Simulation summary

Q: What does an optimally tuned hybrid give for T2-MgAl2C2 (#164)?
A: The calculated energy band gap is 2.63 eV.

Task: estimate the r2SCAN+rVV10 result for ilmenite-type ZnMnO3.
Answer: heat of formation -1.95 eV atom⁻¹

Task: estimate the DFT-r2SCAN result for a (1 1 0)-oriented chalcopyrite MgSnAs2 surface (#122).
Answer: surface formation energy 0.66 J/m^2

Q: What does r2SCAN+rVV10 give for orthorhombic YbBi2 (#63)?
A: The modulus of rigidity is 21 GPa and the Young's modulus E is 55 GPa.

Q: What does DFT-r2SCAN give for rhombohedral TaV2C2 (#160) (no spin)?
A: The V/N is 11.1 A^3/atom.

Task: estimate the DFT-r2SCAN result for a (0 0 1)-oriented tetragonal Sc4RhIn3 surface (#123).
Answer: surface formation energy 1.39 J/m^2

Q: What does DFT-r2SCAN give for trigonal CuZn35O36 (#156)?
A: The density is 5.72 g/cm^3, the energy relative to competing phases is 12 meV atom⁻¹ and the cohesive energy is 3.79 eV atom⁻¹.

Task: estimate the r2SCAN+rVV10 result for alpha-P4S3 (#62).
Answer: density 2.13 g/cm^3, energy relative to competing phases 4 meV atom⁻¹ and cohesive energy 3.50 eV atom⁻¹
As measured, P4S3 (Pnma) has a density of 2.03 g/cm³ (290 K, flotation).

Task: estimate the DFT-HSE06 result for tetragonal ordered Ba0.5Ca0.5TiO3 (#107).
Answer: calculated Eg (direct) 3.59 eV and calculated electronic band gap Eg with SOC included 3.59 eV

Q: What does DFT-r2SCAN give for CaAgBi (P63mc)?
A: The heat of formation is -0.65 eV atom⁻¹.

Q: What does DFT-HSE06 give for rhombohedral ordered Sc2Ge1.875Si0.125O7 (#166)?
A: The calculated electronic band gap Eg with SOC included is 5.57 eV.

Q: What does DFT-HSE06 give for reidite (ZrSiO4) (I41/a)?
A: The calculated Eg (direct) is 6.08 eV.

Task: estimate the DFT-r2SCAN result for tetragonal MnGe2 (#140).
Answer: bulk modulus B 88 GPa

Task: estimate the an independent-particle absorption spectrum (r2SCAN, shifted to HSE06's gap) result for rhombohedral Ba3Mo2O9 (#167) (gap: HSE06, wavelength: 589, thickness: 500).
Answer: calculated blueshift of the optical absorption onset from the electronic band gap 0.13 eV, index of refraction at 589 nm 2.15 and birefringence at 589 nm 0.130

Task: estimate the r2SCAN+rVV10 result for a (1 1 -1)-oriented monoclinic ordered ZnSnAs1.5P0.5 surface (#5).
Answer: semi-local DFT electron affinity (EA) 4.51 eV and ionization potential (semilocal DFT) 5.09 eV

Q: What does DD-r2SCANH give for tetragonal KHF2?
A: The calculated energy band gap is 13.57 eV.

Q: What does DFT-r2SCAN give for a (1 0 -1)-oriented triclinic PbTi7O16 surface (#1)?
A: The surface formation energy is 1.01 J/m^2.

Task: estimate the DFT-r2SCAN result for Ru2SiB2 (Cmmm).
Answer: density 8.17 g/cm^3, energy relative to competing phases 374 meV atom⁻¹, cohesive energy 6.01 eV atom⁻¹ and electronic density of states at the Fermi level N(EF) 0.36 per eV per atom

Q: What does r2SCAN, harmonic give for monoclinic Mo2SbS2 (#11)?
A: The lowest Γ-point optical phonon frequency (r2SCAN, negative if imaginary) is 87 cm-1, the largest vibrational wavenumber at the Brillouin-zone centre (r2SCAN, LO shift omitted) is 454 cm-1, the lowest cell-doubling phonon frequency (r2SCAN, negative if imaginary) is 35 cm-1, the r2SCAN imaginary soft-mode frequency (most negative value, 0 if none) is 0 cm-1, the maximum phonon frequency (r2SCAN) is 459 cm-1 and the r²SCAN mean phonon frequency is 236 cm-1.

Q: What does DFT-r2SCAN give for B2 LuIr (Pm-3m)?
A: The magnetic moment per atom is 0.00 Bohr magnetons per atom.

Task: estimate the DFT-r2SCAN result for orthorhombic WMoB (#69).
Answer: V/N 12.2 A^3/atom

Task: estimate the DFT-PBEsol result for LaRuSi3 (I4mm).
Answer: heat of formation -0.77 eV atom⁻¹

Q: What does DFT-r2SCAN give for B1 NbO (no spin)?
A: The heat of formation is -1.39 eV atom⁻¹.
Experimentally, NbO (Pm-3m) has a formation enthalpy of -419.7 kJ/mol, or -2.175 eV/atom (298 K).

Task: estimate the DFT-r2SCAN result for a (0 1 0)-oriented orthorhombic Cu3AsS4 surface.
Answer: surface formation energy 0.29 J/m^2

Q: What does r2SCAN+rVV10 give for ZrGeTe4 (Cmc21)?
A: The V/N is 29.9 A^3/atom.
Experimentally, it has a volume of 29.04 Å³/atom (150 K, diffraction).

Q: What does DFT-r2SCAN give for tetragonal Ru2WSi (#123)?
A: The bulk modulus B is 313 GPa.

Q: What does DFT-HSE06 give for tetragonal CuGa3As2Te2 (#115)?
A: The HSE06 hole complexity factor is 0.7, the minimum effective mass of holes over all directions at the HSE06 level is 0.29 m₀, the mh* in the heaviest direction (HSE06) is 0.58 m₀, the HSE06 minimum direct VB1–VB2 splitting near the VBM is 0.12 eV, the assured p-type complexity factor at the HSE06 level is 0.7 and the assured hole density-of-states effective mass (HSE06) is 0.28 m₀.

Q: What does r2SCANh give for Ge2TeSe (Pm)?
A: The V/N is 27.9 A^3/atom.

Task: estimate the r2SCAN+rVV10, against HSE06's band edges result for Bi on Se's site in HgZn3Se4 (Pmn21).
Answer: depth of the donor charge transition level from the CBM 1.16 eV, acceptor ionisation energy (EA − EV) 0.91 eV and deepest defect level measured from the nearest band edge 0.78 eV

Task: estimate the r2SCAN+rVV10 result for ilmenite ZnSnO3.
Answer: density 6.83 g/cm^3, energy relative to competing phases 47 meV atom⁻¹ and cohesive energy 4.53 eV atom⁻¹

Q: What does DFT-r2SCAN give for orthorhombic BaMg2O3 (#71)?
A: The ε_STH − ε_VBM is 1.48 eV and the self-trapping energy EST of a hole is 0.38 eV.

Q: What does DFT-r2SCAN give for a (1 0 4)-oriented tetragonal La4Ag3Ga surface (#123) (remark: on (104), C next to La, H to Ga and La)?
A: The r2SCAN CH4* dissociation barrier is 0.85 eV, the r2SCAN activation energy for CH4 dissociation from the gas phase is 0.686 eV, the r²SCAN co-adsorption energy of adjacent CH4 fragments is -0.12 eV and the transition-state (TS) energy for CH4 splitting at the r2SCAN level is 0.69 eV.